DFT results

formula  space group  experimental value  functional  result
Ga2Si2O7  No. 2  -  r2SCAN, of the electrons alone, at long wavelengths  refraction index 1.737; birefringence magnitude 0.040
GdHf3H8  Pm-3m  -  DFT (r2SCAN)  V/N 9.4 Å³/atom
Zr5Bi3Se  P63/mcm  -  DFT (r2SCAN)  ωln 10.6 meV; λL (clean limit, r2SCAN) 88 nm; clean-limit coherence length (r2SCAN) 229 nm; relative spread of the superconducting gap Δk across the Fermi surface in r2SCAN 36 %; λep⟨(ħω)²⟩ with the r²SCAN functional 108 meV²
UTiV2O10  No. 15  -  DFT (r2SCAN)  total magnetic moment per atom 0.00 Bohr magnetons per atom
CdAs  Pbca  density 6.63 g/cm³ (orthorhombic)  r2SCAN+D4  density ρ 6.59 g/cc; energy relative to the most stable decomposition products 2 meV/atom
Li2SbAs  No. 19  -  r2SCAN, of the electrons alone, at long wavelengths  refraction index 3.560; birefringence magnitude 0.493
Hg2AuSbF6  R-3  -  r2SCAN+rVV10  density ρ 9.07 g/cc; energy relative to the most stable decomposition products 39 meV/atom; E_coh 3.14 eV per atom; DOS(EF) 0.07 per eV per atom
Cs3Na2TaO5  No. 9  -  DFT (r2SCAN)  total magnetic moment per atom 0.00 Bohr magnetons per atom
Ti3Pd8In5  No. 221  -  DFT (r2SCAN)  formation energy from the elements -0.60 eV per atom
NaSn  No. 123  -  anisotropic Eliashberg theory in PBEsol  Tc obtained by solving the anisotropic Eliashberg equations 2.9 K
ScAlC  No. 63  -  DFT (PBEsol)  smallest principal value of the phonon-limited resistivity tensor at room temperature 11.31 μΩ-cm; resistivity anisotropy ρ_max/ρ_min 2.32; Ziman resistivity ρe-ph at T = 77 K 1.00 μΩ-cm; relative temperature coefficient of the electron-phonon resistivity, d(ln ρ)/dT, at room temperature 0.49 % per K; τ_Drude(300 K) 37.3 fs; DFT-PBEsol intraband plasma frequency 2.75 eV
Li2PtH2  I4/mmm  -  DFT (r2SCAN)  density ρ 7.08 g/cc; energy relative to the most stable decomposition products -28 meV/atom; E_coh 3.25 eV per atom; DOS(EF) 0.08 per eV per atom
PrPd5Zn2(1 1 4) surface  No. 139  -  DFT (PBEsol)  work function 4.20 eV
antiperovskite Li3OBr  Pm-3m  volume 13.35 Å³/atom (diffraction)  DFT (r2SCAN)  V/N 12.3 Å³/atom
NbSe2Br2  No. 12  -  HSE06+D3  calculated direct band gap 1.64 eV; density ρ 5.66 g/cc; energy relative to the most stable decomposition products -36 meV/atom
BaPdS2  No. 63  -  DFT (r2SCAN)  density ρ 4.94 g/cc; energy relative to the most stable decomposition products 5 meV/atom; E_coh 4.45 eV per atom
BaBe2Cl6  P-1  -  r2SCAN+rVV10  density ρ 2.90 g/cc; energy relative to the most stable decomposition products 39 meV/atom; E_coh 4.10 eV per atom
proton-ordered ice Ic (H2O)  -  H2O (ice I (hexagonal), P63/mmc): formation enthalpy -292.72 kJ/mol, or -1.0113 eV/atom (273 K)  DFT (r2SCAN)  formation energy from the elements -1.03 eV per atom
KBa4Bi3O  No. 140  -  hybrid DFT (HSE06)  calculated direct band gap 1.43 eV
TaSeF3  No. 44  -  r2SCAN+rVV10  total magnetic moment per atom 0.00 Bohr magnetons per atom
inverse spinel Zn2SnO4  No. 91  -  DFT (r2SCAN)  V/N 11.6 Å³/atom
SrZnOS  No. 186  -  r2SCAN with independent particles and r2SCAN's gap, where absorption reaches 1 per μm  photon energy at α = 1 × 10⁴ cm⁻¹ 3.15 eV
RbNi3HgS2  No. 166  -  phonons alone in PBEsol, at 300 K  300 K mean free path of conduction electrons 25.4 nm
CsTl(IO3)2  No. 160  -  DFT (r2SCAN)  electronic contribution to the dielectric constant 3.69; frequency of the lowest Γ-point optical mode 27 cm⁻¹; maximum zone-center phonon frequency with LO-TO splitting 799 cm⁻¹